Task: estimate the r2SCAN result for the Ta-V-Ga compound TaV4Ga3 (No. 71).
Answer: length of lattice vector a 3.420 Å, lattice parameter b 4.136 Å, unit cell dimension c 16.18 Å, D_calc 8.614 g cm⁻³, ⟨d_NN⟩ 2.589 Å and shortest interatomic distance d_min 2.518 Å

Task: estimate the r2SCAN result for the Sr-Ag-In compound SrAg5In (No. 119).
Answer: formation energy from the elements -0.2 eV/atom

Q: What does PBEsol give for Ag2MgSiTeS3 (No. 8)?
A: The compression modulus is 56 GPa.

Task: estimate the HISS result for Ti substituting for Cr in a sheet of CrI3 (1 in 8).
Answer: EA 4.5 eV

Task: estimate the PBEsol result for the (010) surface of CaPtGa2 (Cmcm) (15.1 Å film).
Answer: calculated E_gap 0.0 eV

Task: estimate the r2SCAN result for neutral interstitial K (K_i) in K2Na3AuO4 (potassium sodium gold oxide) (No. 12) (30-atom host supercell, chemical potentials taken from the elemental phases).
Answer: E_form 1.5 eV

Task: estimate the PBEsol result for Ba2TaO4 (barium tantalum oxide) (No. 139).
Answer: length of lattice vector a 4.063 Å and unit cell dimension c 13.28 Å

Task: estimate the HSE06 result for the (11-20) surface of CdIn4Sb4S (R3m) (4.5 Å film).
Answer: calculated E_gap 1.8 eV

Task: estimate the PET-OMat-S (machine-learned potential) result for Fe4Nb2Zr2AsP3 (No. 6).
Answer: shear modulus (VRH average) 107.3 GPa, isotropic Young's modulus in the Voigt–Reuss–Hill (VRH) scheme 274.9 GPa, highest Γ-point phonon frequency of the simulation cell 410.4 1/cm, E_mix (ref. ZrNbFe2P2 and ZrNbFe2As2, both Pmn21) 5.807 meV atom⁻¹, VRH Poisson's ratio 0.280 and v_L (polycrystal) 6.771 km s⁻¹

Q: What does PBEsol give for a (001) film of Mg3PdIn (about 9 Å thick (on the ordered crystal's own axes), with Tl for the outermost In)?
A: The WF is 4.0 eV.

Task: estimate the r2SCAN+SOC result for a neutral Ru vacancy (VRu) in Y-Ru-Ir compound Y4RuIr (No. 15) (24-atom host supercell).
Answer: electronic DOS in a window of about ±0.4 eV centered on the Fermi energy 0.842 states/eV per atom

Task: estimate the HSE06 result for Al3In5O12 (Imm2).
Answer: D_calc 6.046 g cm⁻³, ⟨d_NN⟩ 1.979 Å, length of lattice vector a 3.244 Å, lattice parameter b 24.25 Å, unit cell dimension c 5.914 Å and mean separation ⟨d⟩ between aluminum and its 5 closest neighbors 1.975 Å

Task: estimate the r2SCAN result for neutral Li at an interstitial site (Li_i) in BeB2C2 (No. 59) (40-atom host supercell, chemical potentials taken from the elemental phases).
Answer: E_form 0.2 eV

Q: What does r2SCAN give for the (110) surface of RhCoAl2 (Fm-3m) (8.2 Å film)?
A: The WF is 4.9 eV.

Experimentally, AuIn2 (Fm-3m) has a volume of 22.91 Å³/atom (diffraction).
Task: estimate the r2SCAN result for AuIn2 (I4/mcm).
Answer: average volume per atom 22 Å³ per atom

Task: estimate the PBEsol result for Pd2InSb (palladium indium antimonide) (No. 187).
Answer: electronic DOS in a window of about ±0.4 eV centered on the Fermi energy 0.470 states/eV per atom